First-principles data

Compound, Symmetry, System, Functional, Remark, Result, experiment
Ru5Rh, R32, "(10-10) surface, 5.4 Å film", vdW-DF-C09, -, work function 4.49 eV, -
DySBr, Pmmn, -, HSE06+D3(BJ), -, largest spin moment on one atom 4.990 μB, -
ScAgF4, P2_1/c, -, HISS, -, theoretical smallest direct gap 5.285 eV, -
Ag2CrGaF8(010), Cmmm, 11.4 Å slab, r²SCAN+rVV10, doubtful: it includes the strain energy of another functional's geometry, surface energy 0.22 J/m², -
CsCl-type CoAl, -, "nickel on the cobalt site (Ni_Co), substitution level 1/16", optB88-vdW, doubtful: it includes the strain energy of another functional's geometry, substitution energy 0.06 eV, -
Na3TeH, Pm-3m, -, DFT-PBEsol, -, lattice constant a 4.706 Å; density 3.148 g/cm³; mean distance to the nearest neighbour 2.548 Å; mean distance from Te to its 12 nearest neighbours 3.328 Å, "a = 4.763 Å (cubic antiperovskite, 300 K, synchrotron powder XRD)"
Rh2Co3(10-11), R-3m, 4.5 Å slab, DFT-PBEsol, -, work function 4.79 eV, -
GeSiN2O, Pmm2, "neutral oxygen-site vacancy (V_O) (next to 2 Si), 40-atom host supercell", DD-r²SCANH, -, theoretical widest gap near the Fermi level 6.072 eV; theoretical gap between filled and empty levels 6.072 eV, -
ScIn2AlO6, C2/m, "arsenic on the oxygen site (As_O) (3-fold site), substitution level 1/24", MACE-MPA-0 (machine-learned potential), -, substitution energy 6.01 eV, -
Ag5CuAu, P2/m, -, DFT-PBEsol, -, volume 15.9 Å³ per atom, -
Sr2Ag2ZrSe2S3, C2/m, -, SevenNet-0+D3(BJ) (machine-learned potential), -, bulk modulus 60 GPa, -
Y5InAl2, Fmmm, "neutral Y vacancy (9-fold site), 32-atom cell", DFT-r2SCAN, -, mean outward shift of the defect site's first shell of neighbours -0.070 Å; largest shift of a host atom 0.343 Å, -
TiBi2, -, "(101)-oriented slab, ca. 9 Å thick, outermost bismuth exchanged for antimony", DFT-PBEsol, -, mean distance to the nearest neighbour 2.806 Å; height between the outermost atoms 7.122 Å; distance from a replaced site to the nearest atom of the rest of the film 2.772 Å, -
Hf3ZrS2Se6, -, "neutral hafnium-site vacancy (V_Hf) (site 3 of 3) in a sheet, 36-atom host supercell", DFT-HSE06, doubtful, electron affinity 4.70 eV, -
CaMg3Cu3, P6_3/m, -, SevenNet-0 (machine-learned potential), -, lowest optical phonon at the zone centre (negative if imaginary) 35.79 cm⁻¹, -
Sr2SnGe2, P4/mbm, "neutral tin-site vacancy (V_Sn), relative to the pure elements, supercell of 30 atoms", DFT-HSE06, doubtful: it includes the strain energy of another functional's geometry, formation energy 1.32 eV, -
CaB2N4H16, C2/m, "neutral nitrogen self-interstitial (N_i), 69-atom host supercell", HSE06+D3(BJ), -, theoretical widest gap near the Fermi level 4.366 eV; theoretical gap between filled and empty levels 2.061 eV; net spin moment of the cell 1 μB; largest spin moment on one atom 0.093 μB, -
Ga3AlN2P2, Amm2, "zinc on the gallium site (Zn_Ga) (site 1 of 2), substitution level 1/18", DFT-PBEsol, -, substitution energy 0.70 eV, -
Ba4PoI4, C2/m, "tellurium on the iodine site (Te_I) (5-fold site), substitution level 1/12", mBEEF, doubtful: it includes the strain energy of another functional's geometry, substitution energy -0.90 eV, -
MgYPt2(110), Fm-3m, 9.4 Å slab, r²SCAN+SOC, -, density of states within about 0.2 eV of the Fermi level 0.449 states/eV per atom, -
W3MoS7Se, Pm, "neutral tungsten-on-sulfur antisite (W_S) (site 5 of 7), 24-atom host supercell", optB88-vdW, -, net spin moment of the cell 2.002 μB; largest spin moment on one atom 1.299 μB, -
SrIrIn2Ga2, Pmma, "neutral iridium self-interstitial (Ir_i), 24-atom host supercell", BLYP, -, density of states within about 0.4 eV of the Fermi level 0.231 states/eV per atom, -
Cs2LuAgF6, Fm-3m, -, DFT-PBEsol, -, volume 18.9 Å³ per atom, -
ScHfAg4, P4/mmm, -, PET-OMAD-S (machine-learned potential), -, lowest optical phonon at the zone centre (negative if imaginary) 85.64 cm⁻¹, -